Computed values

H₄InNF₄ (space group I4/mcm) by PBE0 => calculated band gap 6.8 eV
GeC (space group R-3m), at 4.5 GPa by GFN1-xTB (tight binding) (remark: doubtful: it relaxed to a cell whose proportions differ from the given one's by over 8%) => calculated band gap 1.2 eV
cubic BaTiO₃ by PBEsol => calculated band gap 1.7 eV [expt.: band gap 3.41 eV (thermal gap from high-temperature equilibrium conductivity (above 600 C), conductivity minimum vs PO2)]
ErP₂ (space group P6/mmm) by LDA => calculated band gap 0.0 eV
Ga₂TeSe (space group R3m), -2.25% biaxial strain in the (0001) plane, other dimensions held by PBEsol+D3 => calculated band gap 0.4 eV [expt.: GaTe0.5Se0.5 (alloy, monoclinic, C2/m): band gap 1.8 eV (nanostructure, photoluminescence)]
BiSbSeTe₂ (space group Cm) by HSE06 => calculated band gap 0.2 eV
Hg₂Zn₂S₃Te (space group P3m1), on the lattice of Cd2Zn2S3Te by PBE => calculated band gap 0.0 eV
Li₂Ga₂Se₃S (space group Cm), -1% biaxial strain in the (001) plane by PBEsol => calculated band gap 0.0 eV
layered hexagonal AlN (space group P6₃/mmc) by PBE0@PBE => calculated band gap 5.3 eV [expt.: AlN (wurtzite, P63mc): band gap 6.2 eV (298 K)]
GeIn₃SbS₇ (space group P3m1) by vdW-DF-cx => calculated band gap 0.5 eV
Li2NbBiO6 (space group R-3) by HSE06@PBE => calculated band gap 2.5 eV
cadmoselite (CdSe) by HSE06 => calculated band gap 1.6 eV [expt.: band gap 1.8 eV (0 K)]